DFT results

When BaCuBi (P-6m2, hexagonal) is calculated with vdW-DF2, the V/N is 34.5 Å^3/atom. In the lab, BaCuBi (P63/mmc) shows a volume of 30.43 Å³/atom (diffraction).
When Rh3Al5 (P-6m2) is calculated with PET-OMat-S (machine-learned potential), the V/N is 14.9 Å^3/atom.
We ran HSE06 on MgAu6In (P-6m2, hexagonal) and found that its V/N is 17.9 Å^3/atom.
We ran r²SCAN+D3(BJ) on ZrSeHCl (R3m, rhombohedral) and found that its V/N is 17.9 Å^3/atom.
We ran r2SCAN on SrCa2Zn (P4/mmm) and found that its V/N is 36.1 Å^3/atom.
When Mg2Nb2IBr7 (Cm, monoclinic) is calculated with r²SCAN+D3(BJ), the V/N is 26.7 Å^3/atom.
When paraelectric barium monoaluminate (-0.75% axial strain in the [1-100] direction) is calculated with HSE06, the V/N is 14.9 Å^3/atom. Experimentally, unstrained BaAl2O4 (P6322) has a volume of 14.82 Å³/atom (diffraction).
When LiZnP (F-43m) (at 12 GPa) is calculated with r2SCAN, the V/N is 13.6 Å^3/atom. Experiment gives LiZnP (F-43m) at ambient pressure a volume of 16.08 Å³/atom (diffraction).